First-principles data

## PbTi8O3(CO3)15 (P1)
r2SCANh results
total magnetic moment per atom: 0.00 Bohr magnetons per atom

## Mg₄Al₃Os(HPO₄)₄(PO₄)₄·8H₂O(010) surface (P1)
r²SCAN results
remark: perhaps lowered by a distortion
specific surface energy: 0.66 J m⁻²

## intermetallic NdNiAl (P6̄2m)
r²SCAN results
remark: 4f moments left out
total magnetic moment per atom: 0.00 Bohr magnetons per atom
experiment: saturation moment per atom = 0.533 μB (Fe2P type, printed per rare-earth atom)

## Ba₂O₂F₂ (C2/m)
G0W0@r2SCAN results
calculated Eg^G₀W₀: 6.24 eV

## ScGeTe₄ (Cmc2₁), neutral tellurium vacancy, Te-rich
r2SCAN+rVV10 results
E_f: 0.77 eV

## intermetallic ScZr₂Bi (Cmcm)
r²SCAN results
total magnetic moment per atom: 0.00 Bohr magnetons per atom

## ErVO4 (I41/a), interstitial Zn
r2SCAN, against HSE06's band edges results
remark: 4f levels left out
position of the defect's donor level below E_CBM: 0.39 eV
trap depth of the deepest defect level, relative to the nearest band edge: 1.76 eV

## perovskite YTiO3 (Pnma)
r2SCAN+U results
formation energy from the elements: -3.60 eV per atom

## SrPm4S5 (R-3m)
r²SCAN results
theoretical density: 5.74 g/cc
E_hull (compound itself excluded from the hull): 7 meV/atom
DOS at EF: 0.32 per eV per atom

## rocksalt scandium monoselenide (Fm3̄m)
the RPA on two polymorphs (on r2SCAN's orbitals) results
RPA energy relative to the other polymorph: 29 meV/atom

## Ca8TaMo15O32 (C2)
r2SCAN+U results
theoretical density: 5.76 g/cc
E_hull (compound itself excluded from the hull): 77 meV/atom

## Ti₂V₄O₉ (titanium vanadium oxide) (P3̄c1), (011̄2)-oriented surface
r2SCAN+U+rVV10 results
ionization energy: 4.10 eV

## Zr3Al2 (P42/mnm)
r²SCAN results
formation energy from the elements: -0.44 eV per atom
experiment: formation enthalpy = -245 kJ/mol (tetragonal Al2Zr3 type (tP20), 298 K, solution calorimetry in liquid Al)

## Pd₂Si (palladium silicide) (Fm3̄m), neutral palladium vacancy
r2SCAN with the RPA's correction results
RPA-corrected palladium vacancy formation energy: 1.97 eV

## CdTe2 (Pa-3)
HSE results
calculated bandgap: 1.07 eV
experiment: CdTe2 (Pa-3): band gap = 1.08 eV (film, indirect gap)

## intermetallic CrIr₃ (Pm3̄m)
r²SCAN results
average vacancy-set energy: 2.62 eV

## YAgSb₂ (yttrium silver antimonide) (P4/nmm)
r²SCAN results
surface energy of the most stable facet and termination: 0.64 J m⁻²

## inverse spinel MgGa2O4 (Imma)
r2SCANh results
formation energy from the elements: -2.41 eV per atom

## Ag2AlBO4 (I-4)
r²SCAN results
formation energy from the elements: -1.86 eV per atom

## NbCuO₃F (P1̄)
HSE results
calculated Eg^dir: 4.18 eV
calculated Eg^SOC: 4.01 eV

## CoNi3Ge4 (P21/m), (001) surface, no spin
RPBE results
work function φ: 4.27 eV

## RhCu2Zn5 (P4/mmm)
r2SCAN+rVV10 results
bulk modulus B: 147 GPa

## Ta₃NbSe₂ (tantalum niobium selenide) (P4mm)
r2SCAN+D4 results
total magnetic moment per atom: 0.00 Bohr magnetons per atom

## GeSbTe₂Se (Cmc2₁)
r2SCAN+rVV10 results
cell volume per atom: 29.2 A^3/atom